Computed values

GW (G0W0 from PBEsol) run on ScAuO2 (P63/mmc) finished: theoretical band gap = 2.84 eV
DFT (LDA) run on InBAs2 (P-4m2) finished: theoretical band gap = 0.00 eV
GW (G0W0 from PBE) run on Rb2NaRhF6 (Fm-3m) finished: theoretical band gap = 5.66 eV
hybrid DFT (HSE06) run on antifluorite disodium oxide finished: theoretical band gap = 3.40 eV
DFT (r2SCAN) run on rhombohedral yttrium oxyfluoride (R-3m), at 10 GPa finished: theoretical band gap = 5.61 eV; vs lab value: YOF (R-3m) at ambient pressure: band gap 7.2 eV (powder)
HSE06@PBE run on BaSrNBr (P2/m) finished: theoretical band gap = 2.22 eV
DFT (r2SCAN) run on Pt2Ga3 (P-3m1), +1.5% biaxial strain in the (0001) plane, other dimensions held finished: theoretical band gap = 0.00 eV
PBEsol+D3 run on K2Te (potassium telluride) (Fm-3m) finished: theoretical band gap = 2.32 eV
DFT (PBE) run on antifluorite magnesium germanide, at 3 GPa (remark: doubtful: the gap is so narrow that the bands may be crossed or inverted) finished: theoretical band gap = 0.11 eV; vs lab value: Mg2Ge (Fm-3m) at ambient pressure: band gap 0.55 eV (polycrystal, thermal gap, extrapolated to 0 K)
DFT (r2SCAN) run on SiGe (Pmma) finished: theoretical band gap = 0.58 eV; vs lab value: Si0.5Ge0.5 (alloy, amorphous): optical gap 1.43 eV (film, hydrogenated a-Si,Ge:H, about 50 at.% Ge, magnetron sputtered, Tauc plot)
GW (G0W0 from PBE) run on Sr2ZnN2 (I4/mmm), +2.25% biaxial strain in the (001) plane finished: theoretical band gap = 1.62 eV
GW (G0W0 from PBE) run on rocksaline MgMoN2, +2% biaxial strain in the (0001) plane finished: theoretical band gap = 0.88 eV